Computed values

* SnSi2Ge3 [P21]: r2SCAN unit-cell parameter a 5.745 Å, lattice constant b 5.734 Å, lattice parameter c 9.016 Å
* AgIn3Sn2S8 [R3m]: r2SCAN unit-cell parameter a 7.980 Å, lattice parameter c 18.16 Å
* Pt-Zn compound PtZn3 [Pm-3m], Mn_{Pt}, 1 of 8 replaced: r2SCAN unit-cell parameter a 3.821 Å, avg. dopant–NN distance (12 neighbors) 2.702 Å, volume change per atom -0.005 %
* Y2I2Cl [C2/m]: r2SCAN+D3(BJ) unit-cell parameter a 17.19 Å, lattice constant b 4.002 Å, lattice parameter c 12.04 Å
* orthorhombic magnesium silicon nitride, Ir_{Si}, 1 of 8 replaced: HSE06 unit-cell parameter a 5.351 Å, lattice constant b 6.444 Å, lattice parameter c 5.041 Å, avg. dopant–NN distance (4 neighbors) 1.965 Å, volume change per atom 2.771 %
* ordered PbS0.8Se0.2 [I4/m], I_{Se}, 1 of 4 replaced: r2SCAN unit-cell parameter a 9.550 Å, lattice parameter c 6.070 Å, avg. dopant–NN distance (6 neighbors) 3.269 Å, volume change per atom 1.547 %
* ordered In2.5Ga0.5NAs2 [Cm]: r2SCAN unit-cell parameter a 20.86 Å, lattice constant b 3.970 Å, lattice parameter c 7.013 Å, ρ 5.893 g/cm³, average nearest-neighbour interatomic distance 2.329 Å, conventional unit cell angle β 109.4 °
* NaScAs2O7 [C2], Sn substituting for As, 10% Sn: HSE06 unit-cell parameter a 6.994 Å, lattice constant b 8.772 Å, lattice parameter c 4.885 Å, avg. dopant–NN distance (4 neighbors) 1.954 Å, volume change per atom 1.520 %
* Rh-Cu-Al compound Rh3CuAl2 [P4/mmm]: r2SCAN unit-cell parameter a 2.968 Å, lattice parameter c 8.889 Å, ρ 9.040 g/cm³, average nearest-neighbour interatomic distance 2.546 Å, mean bond length at the Cu site for 14-fold coordination 2.742 Å
* GaAl2As3 (gallium aluminum arsenide) [Pmn21]: HSE06 unit-cell parameter a 4.020 Å, lattice constant b 12.06 Å, lattice parameter c 5.678 Å, ρ 4.204 g/cm³, average nearest-neighbour interatomic distance 2.459 Å, min. internuclear distance 2.459 Å
* Ag2SiS3 [P21/c], Au_{Ag} (3-fold site), 1 of 8 replaced: PBEsol unit-cell parameter a 6.588 Å, lattice constant b 6.572 Å, lattice parameter c 13.22 Å, avg. dopant–NN distance (3 neighbors) 2.512 Å, volume change per atom 1.954 %
* Sb4Se3 [C2/m]: r2SCAN+D3(BJ) unit-cell parameter a 7.126 Å, lattice constant b 4.116 Å, lattice parameter c 27.09 Å
* LaCuIrGe2 (lanthanum copper iridium germanide) [I-4m2], Co_{Ir}, 1 of 5 replaced: r2SCAN unit-cell parameter a 4.234 Å, lattice parameter c 10.32 Å, avg. dopant–NN distance (4 neighbors) 2.438 Å, volume change per atom -0.542 %
* Pt-Cu compound PtCu3 [P63/mmc], Ga_{Pt}, with 16.7% gallium: r2SCAN unit-cell parameter a 5.202 Å, lattice parameter c 4.245 Å, avg. dopant–NN distance (12 neighbors) 2.588 Å, volume change per atom -0.515 %
* IrNi2AgO6 (iridium nickel silver oxide) [R3], Se_{O} (4-fold site), 1 of 24 replaced: PBEsol unit-cell parameter a 5.135 Å, lattice parameter c 15.30 Å, volume change per atom 8.169 %
* Zr6AlC4 (zirconium aluminum carbide) [P21/m]: r2SCAN unit-cell parameter a 3.389 Å, lattice constant b 17.75 Å, lattice parameter c 5.881 Å
* Fe3Al2Si3 (iron aluminum silicide) [P-1], Cu_{Al} (13-fold site), 1 of 8 replaced: r2SCAN unit-cell parameter a 4.565 Å, lattice constant b 6.250 Å, lattice parameter c 7.397 Å, avg. dopant–NN distance (13 neighbors) 2.647 Å, volume change per atom -0.221 %
* silicon(IV) oxide [P212121]: r2SCAN unit-cell parameter a 6.926 Å, lattice constant b 7.049 Å, lattice parameter c 7.049 Å [expt.: a = 7.09, b = 7.22, c = 7.3 Å (diffraction, on the paper's own axes)]
* Rh-Ni-Al compound Rh3NiAl4 [P4/mmm]: r2SCAN unit-cell parameter a 2.967 Å, lattice parameter c 11.69 Å
* Ti5Al2CN2 [R-3m], Pb_{Ti} (next to 6 N), 1 of 20 replaced: r2SCAN unit-cell parameter a 3.062 Å, lattice parameter c 48.65 Å, avg. dopant–NN distance (6 neighbors) 2.411 Å, volume change per atom 4.117 %
* ordered TaAs0.4P0.6 [P-6m2], B_{P} (site 2 of 2), 1 of 9 replaced: r2SCAN unit-cell parameter a 3.335 Å, lattice parameter c 16.83 Å, avg. dopant–NN distance (6 neighbors) 2.406 Å, volume change per atom -1.076 %
* Bi3O4Br [P4/mmm], Pb_{Bi} (8-fold site), 1 of 12 replaced: r2SCAN unit-cell parameter a 3.946 Å, lattice parameter c 9.356 Å, avg. dopant–NN distance (8 neighbors) 2.469 Å, volume change per atom -0.060 %
* Sc9Al3N2 [P-3m1], Fe substituting for Al (site 2 of 2), 1 in 6: r2SCAN unit-cell parameter a 6.247 Å, lattice parameter c 7.661 Å, avg. dopant–NN distance (12 neighbors) 3.102 Å, volume change per atom -0.190 %
* HfIn2 [P4/mmm], Hg substituting for In, 1 in 16: r2SCAN unit-cell parameter a 3.100 Å, lattice parameter c 7.297 Å, avg. dopant–NN distance (9 neighbors) 3.060 Å, volume change per atom -0.475 %
* ordered Ga0.2Al0.8P0.2As0.8 [P1]: r2SCAN unit-cell parameter a 3.984 Å, lattice constant b 5.632 Å, lattice parameter c 10.54 Å
* La-Co-Au compound La5CoAu2 [Pbam]: r2SCAN unit-cell parameter a 9.035 Å, lattice constant b 12.84 Å, lattice parameter c 4.012 Å, ρ 8.190 g/cm³, average nearest-neighbour interatomic distance 2.895 Å, min. internuclear distance 2.643 Å
* ordered Ga0.5Al0.5BAs2 [Amm2], Pb_{Ga}, 1 of 4 replaced: r2SCAN unit-cell parameter a 3.706 Å, lattice constant b 7.349 Å, lattice parameter c 10.89 Å, avg. dopant–NN distance (4 neighbors) 2.643 Å, volume change per atom 2.656 %
* distrontium stannate [P42/ncm], Se_{Sn}, 1 of 4 replaced: HSE06 unit-cell parameter a 5.757 Å, lattice parameter c 12.44 Å, avg. dopant–NN distance (6 neighbors) 2.027 Å, volume change per atom -0.681 %
* V4C3Si [P63/mmc]: r2SCAN unit-cell parameter a 2.925 Å, lattice parameter c 21.76 Å
* Ru2ZnO6 (ruthenium zinc oxide) [P42/mnm]: r2SCAN unit-cell parameter a 4.538 Å, lattice parameter c 9.151 Å
* In3AsSb2 [C2/m], Te substituting for Sb (next to 5 In and 1 Sb), 1 in 8: r2SCAN unit-cell parameter a 6.125 Å, lattice constant b 5.995 Å, lattice parameter c 17.82 Å, avg. dopant–NN distance (6 neighbors) 3.089 Å, volume change per atom 0.227 %
* Nb-Au compound NbAu2 [P6/mmm], Zr_{Au}, with 8.33% zirconium: r2SCAN unit-cell parameter a 4.704 Å, lattice parameter c 2.759 Å, avg. dopant–NN distance (11 neighbors) 2.933 Å, volume change per atom 2.496 %